optB88-vdW gives tetragonal RuSn<sub>2</sub> in I4/mcm a calculated band gap of 0.00 eV.

HSE06 predicts that hexagonal TiPt<sub>2</sub>Ga in P6<sub>3</sub>/mmc has a calculated band gap of 0.00 eV.

GW (G0W0@PBE) gives 4H-SnS<sub>2</sub> ((0001) in-plane biaxial strain of +4.5%) a calculated band gap of 1.55 eV. Measurements on unstrained SnS2 (4-layer polytype, P63mc) find a band gap of 2.22 eV (optical absorption).

HSE06 gives Rb4SSe in P4/mmm (-1% biaxial strain in the (001) plane) a calculated band gap of 2.80 eV.